Computed values

When Rb2TeCl4Br2 (space group #139) (+0.8% uniaxial strain along [110]) is calculated with DFT-HSE06, the effective mass of electrons is 0.56 m0. When CoMgO2 (space group #123) is calculated with MACE-MPA-0 (machine-learned potential) (remark: not the ground state), the bulk elastic modulus is 139 GPa. When V2MoSe2Te4 (space group P3m1) is calculated with DFT-HSE06, the maximum local spin moment is 1.388 μ_B. We ran DFT-PBEsol on GaFeCo2 (space group #225) and found that its elastic stiffness coefficient c12 is 181.8 GPa, its elastic stiffness coefficient c44 is 145.8 GPa, its maximum local spin moment is 2.722 μ_B, its Poisson's ratio (Voigt–Reuss–Hill average) is 0.307, its longitudinal sound speed in the polycrystalline material is 6.163 km/s and its polycrystalline transverse sound velocity is 3.253 km/s. When AlAg2 (space group #59) (-0.5% biaxial strain in the (001) plane) is calculated with MS2, the electronic density of states near the Fermi level (within about 0.2 eV) is 0.310 states/eV per atom. We ran DFT-HSE06 on CoHfLiGe (space group #216) and found that its formation energy from the elements is -0.44 eV per atom. When Nb2CaSrO6 (space group #31) is calculated with DFT-PBEsol, the electronic density of states near the Fermi level (within about 0.4 eV) is 0.297 states/eV per atom. Experimentally, unstrained RuLa2LiO6 (P21/c) has a volume of 12.20 Å³/atom (diffraction). We ran DFT-PBEsol on double perovskite RuLa2LiO6 (-1% uniaxial strain along [100]) and found that its atomic volume is 12.0 Å³ per atom.